With PBEsol, we obtain for Al3PAs2 (Cmc2_1) a length of lattice vector a of 11.86 Å, a unit-cell parameter b of 6.850 Å, a c-axis lattice parameter of 6.497 Å, a crystal density of 3.293 g/cm3, an average nearest-neighbor distance ⟨dNN⟩ of 2.398 Å and a shortest bond length from P to its first coordination sphere of 2.370 Å. With PBE, we obtain for KFe2As2 (I4/mmm) an electronic DOS in a window of about ±0.2 eV centered on the Fermi energy of 0.804 states/eV per atom, a spin polarisation in the vicinity of the Fermi level of -61.71 % and a largest local spin magnetic moment μ_spin of 0.979 Bohr magnetons. With r2SCAN, we obtain for Al3As2Sb (P3m1) (biaxial ε∥ = +1.5%, (10-10) plane) a V/N of 25.5 A^3/atom. With PBE+U, we obtain for Rb3Ni2O4 (Cc) a length of lattice vector a of 11.69 Å, a unit-cell parameter b of 6.091 Å, a c-axis lattice parameter of 10.48 Å and a conventional-cell β of 123.4 deg. With PBE, we obtain for Ni3Cu3Al2 (R-3m) an electronic DOS in a window of about ±0.2 eV centered on the Fermi energy of 0.522 states/eV per atom. Calculations on luzonite AlGa3As4 with PBEsol yield a V/N of 22.8 A^3/atom. Calculations on yttrium orthochromite (R-3c) (biaxial ε∥ = -1.5%, (0001) plane) with PBE yield a (0001) out-of-plane strain of 1.445 %. Calculations on In6AlP5As2 (I4mm) with r2SCAN yield a ΔEf of -0.12 eV atom⁻¹. With PBEsol, we obtain for H4NF (P63mc) a direction-averaged optical dielectric constant of 1.830, an orientationally averaged refractive index in the long-wavelength limit of 1.353 and a birefringence Δn (ne − no) of 0.001. Measurements on it find a refractive index of 1.315 (solid, at 589 nm). With Stillinger-Weber (force field), we obtain for Cd5HgS3Te3 (P3m1) (biaxial ε∥ = +1%, (11-20) plane) a strain energy of 1.573 meV per atom and an average in-plane normal stress (+ tensile, − compressive) of 0.872 GPa. With PET-OMat-S (machine-learned potential), we obtain for NiPt (P3m1) (biaxial ε∥ = -0.8%, (11-20) plane) a V/N of 13.4 A^3/atom. With PBEsol, we obtain for LaPd2Ge2 (I4/mmm) (uniaxial strain ε = -4.5% along [001]) a V/N of 18.8 A^3/atom. Calculations on CrFeCN (P3m1) with PBEsol yield an electronic DOS in a window of about ±0.2 eV centered on the Fermi energy of 0.700 states/eV per atom, a Fermi velocity averaged over the Fermi surface of 2.373 10⁵ m/s, a spin polarisation in the vicinity of the Fermi level of -20.40 % and a largest local spin magnetic moment μ_spin of 1.319 Bohr magnetons. Calculations on diamond cubic elemental tin with SCAN yield a V/N of 35.2 A^3/atom. In experiments on it, the volume is 34.19 Å³/atom (diffraction). With HSE06@PBE, we obtain for lithium zinc nitride (P2_1/c) a theoretical bandgap of 1.28 eV. As measured, LiZnN (F-43m) has a band gap of 1.91 eV (at an unstated temperature). With PBEsol, we obtain for cobalt digermanide (P-3m1) a net magnetization of 0.00 μ_B/atom.